DFT results

Task: estimate the optB88-vdW result for a sheet of NbSe2 (space group P63/mmc) (1 layer) (remark: doubtful: it includes the strain energy of another functional's geometry).
Answer: formation energy from the elements -0.75 eV atom⁻¹

Task: estimate the r2SCAN result for a (001)-oriented rock-salt YSe surface (11.4 Å slab) (remark: doubtful: it includes the strain energy of another functional's geometry).
Answer: surface energy σ 0.43 J/m2

Q: What does PBEsol give for a (100)-oriented tetragonal NbTiO4 surface (space group I-4m2, tetragonal) (5.9 Å slab)?
A: The mean NN distance is 1.898 angstrom, the distance between the top and bottom atomic planes of the slab is 4.544 angstrom and the shortest interatomic distance d_min is 1.792 angstrom.

Q: What does PBE give for hexagonal MnSb?
A: The N(E) within ~0.4 eV of EF is 0.668 states/eV per atom, the spin polarisation in the vicinity of the Fermi level is -16.31 % and the maximum spin magnetic moment on a single atom is 3.234 μB.
Experimentally, MnSb (P63/mmc) has an ordered moment of 3.3 μB (NiAs type, powder, for Mn, 293 K, magnetic form factor extrapolated to zero scattering vector, neutron diffraction).

Q: What does PBEsol give for monoclinic Ni3Bi4 (space group C2/m, monoclinic)?
A: The lattice parameter along the a axis is 12.78 angstrom, the unit cell dimension b is 4.120 angstrom, the c-axis length is 5.676 angstrom, the ρ is 11.77 g/cm3, the mean NN distance is 2.689 angstrom and the angle between the a and c axes of the conventional cell is 107.0 deg.

Q: What does PBE0@PBE give for a (110)-oriented monoclinic Ga2O3 surface (6.0 Å slab) (remark: doubtful: the cells may differ in a second way, such as a distortion that only some of them made, so their differences needn't come from the stated change)?
A: The electron affinity (EA) is 4.35 eV.
As measured, Ga2O3 (C2/m) has an electron affinity of 4 eV (approximate).

Task: estimate the PET-OMAD-S+D3(BJ) (machine-learned potential) result for trigonal MgZnTe2 (space group P3m1, trigonal).
Answer: cell volume per atom 29.4 A^3/atom

Task: estimate the PBEsol result for a (010)-oriented monoclinic YIn2Cu3O6 surface (space group C2/m, monoclinic) (15.2 Å slab).
Answer: mean NN distance 1.902 angstrom, distance between the top and bottom atomic planes of the slab 13.53 angstrom and shortest interatomic distance d_min 1.799 angstrom

Task: estimate the BLYP result for rhombohedral Pb2SeTe (space group R-3m, rhombohedral).
Answer: formation energy from the elements -0.58 eV atom⁻¹

Task: estimate the PBE result for a (110)-oriented tetragonal Fe2CoAl surface (space group P4/mmm, tetragonal) (3.8 Å slab).
Answer: N(E) within ~0.2 eV of EF 0.841 states/eV per atom, spin polarisation in the vicinity of the Fermi level -55.09 % and maximum spin magnetic moment on a single atom 2.476 μB

Q: What does PBE0@PBE give for Na2ReI6 (space group R-3)?
A: The maximum spin magnetic moment on a single atom is 2.196 μB.

Task: estimate the PBEsol result for orthorhombic Cs2SiAs2 (space group Ibam, orthorhombic).
Answer: ρ 4.226 g/cm3, mean NN distance 2.858 angstrom, lattice parameter along the a axis 7.541 angstrom, unit cell dimension b 14.42 angstrom, c-axis length 6.415 angstrom and As–neighbour distance averaged over the 2 closest atoms 2.397 angstrom
As measured, it has a = 7.571, b = 14.425, c = 6.42 Å (on the paper's own axes).

Q: What does PBEsol give for a neutral vacant zirconium site in tetragonal ZrCuSiAs (space group P4/nmm, tetragonal) (32-atom supercell)?
A: The mean outward relaxation of the nearest neighbours around the defect is -0.073 angstrom and the largest displacement magnitude among host-lattice atoms is 0.093 angstrom.

Q: What does r2SCAN give for a (110)-oriented tetragonal Na2HgO2 surface (space group I4/mmm, tetragonal) (9.8 Å slab)?
A: The calculated smallest direct gap is 2.264 eV.

Task: estimate the PBEsol+D3(BJ) result for a (100)-oriented orthorhombic SnSiO4 surface (space group Pmn2_1, orthorhombic) (5.9 Å slab).
Answer: electron affinity (EA) 6.13 eV

Task: estimate the BLYP result for a (110)-oriented tetragonal IrNiCuAl3 surface (space group P4mm, tetragonal) (6.3 Å slab).
Answer: electron work function 4.22 eV

Q: What does MACE-MPA-0 (machine-learned potential) give for trigonal MnFeNi (space group P3m1, trigonal)?
A: The formation energy from the elements is 0.07 eV atom⁻¹.

Q: What does r2SCAN give for a sheet of Sn2S3Se (space group P21/m) (2 layers)?
A: The electron affinity (EA) is 5.20 eV.

Task: estimate the PBEsol result for L21 MnRh2Ge.
Answer: total magnetic moment per atom 1.16 μ_B/atom
As measured, it has a saturation moment per atom of 1.16 μB (L2_1 Heusler).

Q: What does PBEsol give for orthorhombic CoB (space group Pnma, orthorhombic)?
A: The cell volume per atom is 7.5 A^3/atom.
In the lab, it shows a volume of 7.86 Å³/atom (diffraction).

Q: What does r2SCAN give for a (110)-oriented cubic Co surface (space group Fm-3m, cubic) (5.0 Å slab) (remark: doubtful: it includes the strain energy of another functional's geometry)?
A: The surface energy σ is 2.72 J/m2.
As measured, Co (Fm-3m) has a mean surface energy of 2.282 J/m² (high temperature, near melting point).

Q: What does PBE+D3(BJ) give for a (110)-oriented orthorhombic InGa2As3 surface (space group Cmc2_1, orthorhombic) (4.0 Å slab) (remark: doubtful: it includes the strain energy of another functional's geometry)?
A: The surface energy σ is 0.59 J/m2.

Q: What does WC give for a neutral vacant sodium site (site 3 of 3) in monoclinic Na5AgF6 (space group P2/m, monoclinic) (24-atom supercell)?
A: The net spin magnetic moment per cell is 1 μB and the maximum spin magnetic moment on a single atom is 0.300 μB.

Task: estimate the RPBE result for the (101) surface of PtS (space group P42/mmc) (18.3 Å film).
Answer: E_vac − E_VBM 5.34 eV

Q: What does HSEsol give for B1 BaTe?
A: The calculated smallest direct gap is 2.552 eV.

Task: estimate the PBE result for monoclinic PbSi3C3Sn (space group Pm, monoclinic).
Answer: cell volume per atom 15.9 A^3/atom

Q: What does MACE-MPA-0+D3(BJ) (machine-learned potential) give for substitutional carbon on the nitrogen site in sinoite (Si2N2O) (1 of 12 replaced)?
A: The substitutional energy is 2.97 eV.

Task: estimate the PBE result for neutral titanium on the tantalum site in orthorhombic TiTaAgAl3 (space group Amm2, orthorhombic) (36-atom simulation cell, with respect to the elemental phases).
Answer: E_form -0.58 eV

Q: What does CHGNet 0.3.0 (machine-learned potential) give for a sheet of HfPt3S3Te3Se2?
A: The ΔE_mix vs. isostructural 2D HfPt3S3Se5 and 2D HfPt3S3Te5 is -18.52 meV/atom.

Q: What does PBE give for a (11-20)-oriented rhombohedral NaCu4Sb2 surface (space group R-3m, rhombohedral) (6.4 Å slab)?
A: The mean NN distance is 2.587 angstrom, the distance between the top and bottom atomic planes of the slab is 5.128 angstrom and the shortest interatomic distance d_min is 2.423 angstrom.

Task: estimate the LDA result for a (100)-oriented monoclinic Mg3Zn2O5 surface (space group C2/m, monoclinic) (12.8 Å slab).
Answer: E_vac − E_VBM 4.31 eV

Q: What does PET-OMAD-S (machine-learned potential) give for a neutral I interstitial in wurtzite CuI (space group P63mc) (36-atom cell, I-rich)?
A: The E_form is 1.85 eV.